## BaCu₄La (P6/mmm, #191)
r²SCAN results
volume: 22.6 Å^3/atom

## AlGeHSr (R-3m, #166)
r²SCAN+rVV10 results
volume: 20.6 Å^3/atom

## As₂PtRuZr₂ (P2₁/m, #11)
GGA-PBEsol results
volume: 16.5 Å^3/atom

## AsCaCs (P6₃/mmc, #194)
r²SCAN+rVV10 results
volume: 39.4 Å^3/atom

## Pt₃Sc₂Zr₃ (P6₃/mcm, #193)
r²SCAN results
volume: 19.5 Å^3/atom

## Mg₂Ni₂Si (Immm, #71)
r²SCAN results
volume: 14.6 Å^3/atom

## BiCa₆GaO₂ (Fm-3m, #225)
r²SCAN results
volume: 22.1 Å^3/atom

## CaIrOsSi₂ (I-4m2, #119)
r²SCAN results
volume: 16.9 Å^3/atom

## Ba₂CrFeO₈ (P2₁/m, #11)
r²SCAN+U results
volume: 15.3 Å^3/atom

## Cl₆Li₂Pd (C2/m, #12)
r²SCAN+rVV10 results
volume: 20.8 Å^3/atom

## wolframite-type scandium niobate (P2/c, #13)
r²SCAN results
volume: 11.6 Å^3/atom

## LaGa2 (I41/amd)
r²SCAN results
volume: 23.8 Å^3/atom
expt.: LaGa2 (P6/mmm): volume 23.71 Å³/atom (diffraction)

## Ni₂Pt₂Rh (P4/m, #83)
r²SCAN results
volume: 13.3 Å^3/atom

## AuBr₃Pb (P2₁/c, #14)
r²SCAN+rVV10 results
volume: 30.0 Å^3/atom

## IrPt₂Sn₃Y₃ (P-62m, #189)
r²SCAN results
volume: 21.5 Å^3/atom

## K2Li6Pd (R-3m)
r²SCAN+rVV10 results
volume: 29.1 Å^3/atom